Simulation summary

## cubic perovskite PbSnO₃ in Pm-3m, cubic, at 3 GPa
HSE06@PBE results
computed direct band gap: 4.146 eV
lab value: PbSnO3 (Fd-3m) at ambient pressure: band gap 2.8 eV (powder, UV-vis diffuse reflectance)

## tetragonal Li₄AsH in I4₁/a, tetragonal
HSE06@PBE results
computed direct band gap: 2.040 eV

## MgZnO2 in P3m1, -1.6% uniaxial strain along [0001]
LDA results
computed direct band gap: 1.963 eV
lab value: MgZnO2 (alloy, P63mc): band gap 4.5 eV (film)

## tetragonal Pb₂ZrTiO₆ in P4mm, tetragonal, -1% uniaxial strain along [110]
PBEsol results
computed direct band gap: 2.762 eV

## PbBeS2 in P-6m2
vdW-DF-C09 results
computed direct band gap: 1.152 eV

## triclinic HfGeZr₂O₈ in P1, triclinic, +0.75% uniaxial strain along [100]
HSE06@PBE results
computed direct band gap: 5.809 eV

## rhombohedral Ni₂P₂S₃Se₃ in R3, rhombohedral
SCAN results
computed direct band gap: 1.628 eV

## monoclinic Hf₂ZrTiO₈ in Pm, monoclinic, -3% biaxial strain in the (001) plane
vdW-DF-cx results
computed direct band gap: 3.261 eV

## cubic Si₅Ge₃ in P-43m, cubic, -2.25% uniaxial strain along [110], other dimensions held
GW (G0W0 from PBEsol) results
computed direct band gap: 0.663 eV

## tetragonal Sr₂ZrSnO₆ in I4/m, tetragonal, +1.5% biaxial strain in the (001) plane
HSE06@PBE results
computed direct band gap: 5.871 eV

## wurtzite BP in P6₃mc, hexagonal, +2% biaxial strain in the (0001) plane, other dimensions held
PBEsol results
computed direct band gap: 2.570 eV
lab value: BP (F-43m): smallest direct gap 4.25 eV (film, photo- and electroreflectance)

## hexagonal K₅CuSe₃ in P-62m, hexagonal
HSE06 results
computed direct band gap: 1.639 eV

## orthorhombic MgGeN₂ in Pna2₁, orthorhombic
HSE06@PBE results
computed direct band gap: 4.090 eV
lab value: MgGeN2 (Pna21): band gap 4.28 eV (film, optical transmittance)

## rhombohedral PbHgTe₂ in R3m, rhombohedral
HSE06@PBE results
computed direct band gap: 1.198 eV

## orthorhombic Ba₃ZrTi₂O₉ in Pmm2, orthorhombic, +2% uniaxial strain along [001], other dimensions held
r²SCAN results
computed direct band gap: 3.044 eV

## SiGe in P-3m1
HSE06 results
computed direct band gap: 0.798 eV

## trigonal Ga₂AlAs₃ in P3m1, trigonal, on the lattice of Ga2AlP3
HSE06@PBE results
computed direct band gap: 2.278 eV

## monoclinic GaAlO₃ in Cm, monoclinic, +3% biaxial strain in the (100) plane
PBE0@PBE results
computed direct band gap: 5.666 eV
lab value: GaAlO3 (alloy, R-3c): band gap 6.45 eV (film, XPS energy-loss onset)

## WSeTe in P3m1
r²SCAN results
computed direct band gap: 0.302 eV

## monoclinic ScAl₃N₄ in Pm, monoclinic, on the lattice of GaAl3N4
PBEsol results
computed direct band gap: 3.772 eV

## FeSi-type RuSi, at 6 GPa
GW (G0W0 from PBE) results
remark: doubtful: the step to a band edge, which was taken from another method's bands, may not hold here
computed direct band gap: 0.429 eV
lab value: RuSi (P213) at ambient pressure: band gap 0.31 eV (activated resistivity)

## rhombohedral InAlSb₂ in R3m, rhombohedral, on the lattice of GaAlSb2
PBE results
computed direct band gap: 0.798 eV

## tetragonal HfO₂ in P4₂/nmc, tetragonal, at 6 GPa
GW (G0W0 from PBE) results
computed direct band gap: 6.515 eV
lab value: HfO2 (monoclinic, P21/c) at ambient pressure: smallest direct gap 5.61 eV (powder, 300 K, diffuse reflectance)

## tetragonal HfSi₃O₈ in P-4m2, tetragonal
r²SCAN results
computed direct band gap: 5.296 eV